1. TlGaSeTe (space group P-6m2), -2.25% uniaxial strain along [1-100], other dimensions held: PBE+D3(BJ) average nearest-neighbor distance 2.675 Å, min. Se–1NN distance 2.545 Å, distance from selenium to the furthest atom in its first coordination sphere 2.565 Å
2. CdSnO2 (space group P4/nmm), at 1.5 GPa: r2SCAN+D3(BJ) cell length a 3.991 Å, cell length c 7.719 Å, crystal density 7.108 g/cm^3, average nearest-neighbor distance 2.220 Å, min. Cd–1NN distance 2.204 Å, distance from cadmium to the furthest atom in its first coordination sphere 2.204 Å
3. rocksalt lead sulfide, external pressure of 4 GPa: WC cell volume per atom 24.5 Å³/atom; vs measured: PbS (Fm-3m) at ambient pressure: volume = 25.86 Å³/atom (120 K, diffraction)
4. Mo₂Nb₂SSe₇ (space group P3m1, no. 156), ε_[1-100] = -1.6%, uniaxial: PBE+D3(BJ) calculated electronic band gap 0.00 eV